GaAl2N3 (#8), neutral interstitial O, 36-atom simulation cell; GGA-PBE; theoretical max. energy gap near EF: 3.240 eV; theoretical energy of the lowest unoccupied state relative to the highest occupied state: 3.240 eV [lab value: GaAl2N3 (alloy, P63mc): band gap = 4.87 eV (film, optical transmittance and reflectance)]
open-framework silicon (Si24), substitutional As (site 1 of 3), site fraction 1/36; RPBE; theoretical max. energy gap near EF: 0.386 eV; theoretical energy of the lowest unoccupied state relative to the highest occupied state: 0.000 eV [lab value: undoped Si (Si24, Cmcm): band gap = 1.35 eV (quasi-direct)]
WSeTe (#186), freestanding sheet, number of layers: 1; LDA (remark: doubtful); electron affinity: 3.41 eV
Bi3YLu2O9 (#157); SevenNet-0 (machine-learned potential) (remark: doubtful: the cell and its end members may not have kept one structure); enthalpy of mixing ΔH_mix from the P3m1 end members BiYO3 and BiLuO3: 0.350 meV atom⁻¹
Ga2NP (#160), N-site S, site fraction 1/7; LDA; electronic DOS in a window of about ±0.4 eV centered on the Fermi energy: 0.101 states/eV per atom
Zr3TiO8 (I-42m), neutral Ti interstitial, 24-atom cell, from the pure elements; GGA-PBEsol; formation energy: 0.91 eV
W4Mo (#166); PW91; electronic DOS in a window of about ±0.2 eV centered on the Fermi energy: 0.502 states/eV per atom
GaAl2P3 (P3m1); r²SCAN; theoretical max. energy gap near EF: 1.876 eV; theoretical energy of the lowest unoccupied state relative to the highest occupied state: 1.876 eV
infinite-layer CaCuO2, neutral vacancy on the Cu sublattice, 32-atom cell, chemical potentials of the pure elements; PET-OMAD-S (machine-learned potential); formation energy: 1.27 eV
CuAl7 (#12), neutral vacancy on the Al sublattice (site 4 of 4), 24-atom simulation cell; r²SCAN; avg. 1NN radial relaxation around the defect (+ outward, − inward): -0.033 Å; maximum host-atom displacement: 0.240 Å
Mn4SSe7 (#146), neutral vacancy on the Mn sublattice (next to 6 Se), 24-atom simulation cell; GGA-PBE; avg. 1NN radial relaxation around the defect (+ outward, − inward): 0.057 Å; maximum host-atom displacement: 0.063 Å
Hf2VSe6 (#12), freestanding sheet, number of layers: 1; PBE+D3(BJ); E_vac − EF: 5.43 eV
body-centered cubic molybdenum (001) surface, 9.4 Å thick; GGA-PBEsol; average nearest-neighbor distance ⟨dNN⟩: 2.627 Å; film thickness (nucleus to nucleus): 7.510 Å; closest atom–atom distance: 2.601 Å
ZrMoTe8 (#89); revPBE; electronic DOS in a window of about ±0.2 eV centered on the Fermi energy: 0.315 states/eV per atom
BiSb3Te6 (#8), neutral vacancy on the Te sublattice (site 2 of 6), 30-atom cell, chemical potentials of the pure elements; PET-OMAD-S+D3(BJ) (machine-learned potential); formation energy: 1.58 eV
Cu3In2AlO6 (100) surface (#12), 15.2 Å thick; r2SCAN+rVV10 (remark: doubtful: it includes the strain energy of another functional's geometry); γ_surf: 1.54 J/m2
scheelite-type CaZnF4 (001) surface, 11.2 Å thick; HSE06@PBE; electron affinity: 3.01 eV
In3AlO6 (#146), neutral interstitial Cu, 40-atom simulation cell; GGA-PBE; theoretical max. energy gap near EF: 0.320 eV; theoretical energy of the lowest unoccupied state relative to the highest occupied state: 0.000 eV
W3MoN4 (#8), N-site B (next to 6 W), site fraction 1/12; GGA-PBEsol (remark: doubtful: it includes the strain energy of another functional's geometry); substitution energy E_sub: -0.87 eV
AuAg (Pmmn), (010) surface, 10.1 Å film; PBE+D3(BJ) (remark: doubtful: it includes the strain energy of another functional's geometry); γ_surf: 1.54 J/m2
MgZnTe2 (#156); r²SCAN; average volume per atom: 31.2 A^3/atom
CsGeBr2Cl (Cm), (010) surface, 12.0 Å film; BLYP (remark: doubtful: it includes the strain energy of another functional's geometry); γ_surf: 0.01 J/m2
B20 NiSi (P213), (001) surface, 6.8 Å film; GGA-PBE; theoretical band gap Eg: 0.00 eV [lab value: bulk NiSi (Pnma): band gap = 0 eV (a metal, no gap)]
CoTi (#221); GGA-PBEsol (remark: doubtful); average volume per atom: 12.6 A^3/atom
MoSiC2 (#186); GGA-PBE; electronic DOS in a window of about ±0.4 eV centered on the Fermi energy: 0.448 states/eV per atom
CuPt-ordered InGaAs2 (11-20) surface, 6.2 Å thick; HSE; valence band maximum below the vacuum level: 5.30 eV
InScGaN3 (#8); GGA-PBEsol; average volume per atom: 13.7 A^3/atom
W2MoS6, neutral vacancy on the S sublattice (next to 2 Mo and 1 W) in a sheet, 27-atom simulation cell; GGA-PBE; valence band maximum below the vacuum level: 5.65 eV
Mg3ZnSn2O8 (#166); r2SCAN+D3(BJ)-ATM (remark: doubtful); directionally averaged hole effective mass (harmonic mean): 1.879 m0
MgZnSi2O6 (#146); rigid-ion Morse (force field); elastic stiffness constant C44: 63.71 GPa; highest Γ-point phonon frequency of the simulation cell: 920.5 cm⁻¹; VRH Poisson's ratio: 0.322; aggregate compressional wave velocity VP: 8.248 km/s; speed of sound (shear waves, polycrystal): 4.228 km/s; Debye temperature (elastic): 673.8 K
antimony, film, in (0001) orientation,, roughly 15 angstroms thick; LDA; E_vac − EF: 4.48 eV
NaSbSeTe (R3m); MACE-MPA-0 (machine-learned potential); elastic stiffness constant C44: 12.84 GPa; VRH Poisson's ratio: 0.288; aggregate compressional wave velocity VP: 3.149 km/s; speed of sound (shear waves, polycrystal): 1.718 km/s; Debye temperature (elastic): 184.5 K